First-principles data

orthorhombic SbAlNP (P2221)
functional: r2SCAN
volume: 18.4 Å³/atom

cubic Ni (Pm-3n)
functional: PBEsol
volume: 10.6 Å³/atom
experiment: Ni (Fm-3m): volume 10.94 Å³/atom (293 K, diffraction)

monoclinic ZnHg5S5Te (Cm)
functional: r²SCAN0
volume: 27.0 Å³/atom

Cs4Pt2S2TeSe (Cm)
functional: PET-OMAD-S (machine-learned potential)
volume: 31.0 Å³/atom

tetragonal MgNiCo2C (P4/mmm)
functional: r2SCAN
remark: doubtful: the cells may be in different spin or electronic states, so their differences needn't come from the stated change
volume: 10.5 Å³/atom

tetragonal Ru2LaSiAs (I4mm), under biaxial strain of +1% in the (001) plane
functional: MS-B86bl
volume: 18.2 Å³/atom

trigonal Ti3TeO5 (P31m)
functional: r²SCAN+D3(BJ)
volume: 16.5 Å³/atom

monoclinic ThCaI6 (C2/m)
functional: rVV10
volume: 44.0 Å³/atom